Calculated properties

body-centered cubic Na, -1% isotropic strain within the (110) plane by PBEsol (remark: doubtful) => mean nearest-neighbor separation 3.577 Å, shortest center-to-vertex distance in the Na coordination polyhedron 3.577 Å, longest Na bond length in the first coordination shell 3.628 Å
Ag2SiO3 (Cmcm, No. 63) by PBEsol => formation energy per atom -1.42 eV/atom
LaScO3 (P-6m2, No. 187), P = 6 GPa by PBEsol (remark: without LO-TO splitting) => highest Γ-point phonon frequency 692 cm-1
TiSiC2 (P3m1, No. 156) by PBEsol => atomic volume 11.5 A^3/atom
LaH (P63/mmc, No. 194) by PBEsol => ab-plane electron-phonon resistivity at 300 K 43.65 μΩ cm, c-axis ρe-ph at 300 K 32.30 μΩ cm, mean free path le of conduction electrons at 300 K 4.629 nm
ZrCoAs (F-43m, No. 216) by AM05 => atomic volume 15.9 A^3/atom
cubic perovskite CsHgF3 by PBEsol => isotropic shear modulus μ (Hill approximation) 17.66 GPa, VRH Young's modulus 48.14 GPa, C11 97.57 GPa, C12 39.10 GPa, C44 12.44 GPa
cubic Rb2Se by HSE06 => computed lowest direct bandgap 3.128 eV
Mg3PbSe4 (P-43m, No. 215) by PET-OMat-S+D3(BJ) (machine-learned potential) => atomic volume 29.0 A^3/atom
AlB3N4 (Cm, No. 8) by PBE => hole effective mass (harmonic mean over directions) 0.936 m₀, ΔE_mix vs. P63mc AlN and P63mc BN 289.3 meV atom⁻¹
CaMgO2 (P4/mmm, No. 123) by PBE+D3 => ΔE_mix vs. Fm-3m CaO and Fm-3m MgO 151.5 meV atom⁻¹
Na2O (Fm-3m), at 15 GPa by PET-OMAD-S (machine-learned potential) => atomic volume 11.6 A^3/atom; vs expt.: Na2O (Fm-3m) at ambient pressure: volume = 14.25 Å³/atom (diffraction)
fluorite-type AuGa2 by r²SCAN => intrinsic resistivity at 300 K 10.2 μΩ cm; vs expt.: resistivity = 12.9 μΩ cm (293 K, quoted from Jan and Pearson)
Lu (P63/mmc) by LDA (VWN) => mean density of states in a window of roughly ±0.2 eV centred on EF 1.636 states/eV per atom, mean Fermi speed 3.115 10⁵ m/s
fluorite-type AuIn2, P = 4 GPa by PBEsol => lattice parameter along the a axis 6.427 Å, density 10.67 g/cc, mean nearest-neighbor separation 2.783 Å, shortest center-to-vertex distance in the In coordination polyhedron 2.783 Å, longest In bond length in the first coordination shell 2.783 Å, volume strain εV -4.811 %; vs expt.: AuIn2 (C1 (fluorite or antifluorite type), Fm-3m) at ambient pressure: a = 6.5 Å; AuIn2 (Fm-3m) at ambient pressure: density = 10.3 g/cm³
Hf2N2S (P-3m1, No. 164), P = 12 GPa by PBEsol => softest optical mode frequency at q = 0 (negative if unstable) 127.2 cm-1, c-axis κ_lat at 300 K 16.69 W m⁻¹ K⁻¹
NiB (Pnma) by LDA => atomic volume 7.7 A^3/atom; vs expt.: NiB (Cmcm): volume = 8.02 Å³/atom (diffraction)
half-Heusler TaRuSb by PET-OMAD-S (machine-learned potential) => isotropic aggregate VP 4.802 km/s, shear sound speed (polycrystalline) 2.231 km/s, elastic Debye temperature θD 279.6 K
body-centered tetragonal In, +1% isotropic strain within the (110) plane by PBE+D4 => atomic volume 26.3 A^3/atom; vs expt.: unstrained In (I4/mmm): volume = 25.49 Å³/atom (diffraction)
Rb3Sb (Fm-3m, No. 225), lattice parameters set to K3Sb values by PBEsol+D3 => computed lowest direct bandgap 1.206 eV; vs expt.: Rb3Sb (cubic, Li3Bi type, Fm-3m): band gap = 1.0 eV (p-type)
Pt2Si (I4/mmm, No. 139) by r²SCAN => atomic volume 15.4 A^3/atom; vs expt.: volume = 15.49 Å³/atom (diffraction)
TaRhAl2 (P4/mmm, No. 123) by PBEsol => density 9.367 g/cc, mean nearest-neighbor separation 2.750 Å, lattice parameter along the a axis 3.962 Å, lattice constant c 3.816 Å, average distance from the Al site to its 12 nearest neighbors 2.767 Å
rock-salt NbC, uniaxially strained by +0.75% along [001] by LDA => ab-plane ρ × λ 7.039 10⁻¹⁶ Ω m², c-axis resistivity scaling figure of merit (ρ0λ) 7.055 10⁻¹⁶ Ω m², energy relative to the unstrained structure 1.242 meV atom⁻¹, uniaxial stress (+ tensile, − compressive) 5.079 GPa
NiAs-type SnCu (P63/mmc, No. 194) by r²SCAN => mean density of states in a window of roughly ±0.2 eV centred on EF 0.299 states/eV per atom, mean Fermi speed 11.73 10⁵ m/s, ħω_p (directional average) 8.306 eV, in-plane Drude plasma frequency 8.609 eV, Drude plasma energy ħω_p along the c axis 7.665 eV, direction-averaged resistivity scaling figure of merit (ρ0λ) 9.077 10⁻¹⁶ Ω m²